According to HSE06 hybrid DFT, TiSiO4 (F-43m) has a calculated band gap E$_g$ of 5.9 eV. At the rVV10 level, rhombohedral LaNi$_2$Si (#166) shows a calculated band gap E$_g$ of 0.0 eV. According to PBE+D3(BJ), WZ indium phosphide has a calculated band gap E$_g$ of 0.5 eV. Measurements on InP (P63mc) find a band gap of 1.42 eV (nanostructure, 300 K, photoluminescence). According to HSE06 hybrid DFT, a (11-20) film of In2PSb (about 9 Å thick ({110} on the underlying cubic axes), with Bi for the outermost Sb) has a calculated band gap E$_g$ of 1.5 eV. According to DFT (PBEsol), the (100) facet of tetragonal IrLaSi$_3$ (#107) (4.3 Å film) has a calculated band gap E$_g$ of 0.0 eV. In experiments on bulk IrLaSi3 (I4mm), the band gap is 0 eV (a metal, no gap). According to PBE0@PBE, a 2D sheet of trigonal ordered SbCl$_{1.5}$I$_{1.5}$ (#157) (2 layers) has a calculated band gap E$_g$ of 3.2 eV. According to PBE+D3(BJ), a 2D sheet of monoclinic ordered Hf$_{0.5}$Zr$_{0.5}$O$_2$ (#12) (2 layers) has a calculated band gap E$_g$ of 4.4 eV. According to WC, rhombohedral BaH$_6$Pb (#166) has a calculated band gap E$_g$ of 0.0 eV. At the HSE03 level, the (110) facet of tetragonal ClCsFRb (#99) (6.3 Å film) shows a calculated band gap E$_g$ of 5.5 eV. According to DFT-LDA, the (10$\bar{1}$1) facet of rhombohedral Ga$_2$Li$_3$ (#166) (10.9 Å film) has a calculated band gap E$_g$ of 0.0 eV. At the DFT (PBEsol) level, the (110) surface of Li3Sb (Fm-3m) (18.5 Å film) shows a calculated band gap E$_g$ of 0.9 eV. Measurements on bulk Li3Sb (β, Fm-3m) find a band gap of 1.25 eV. At the HSE06@PBE level, Ruddlesden-Popper Ba2ZrO4 (I4/mmm) shows a calculated band gap E$_g$ of 5.0 eV.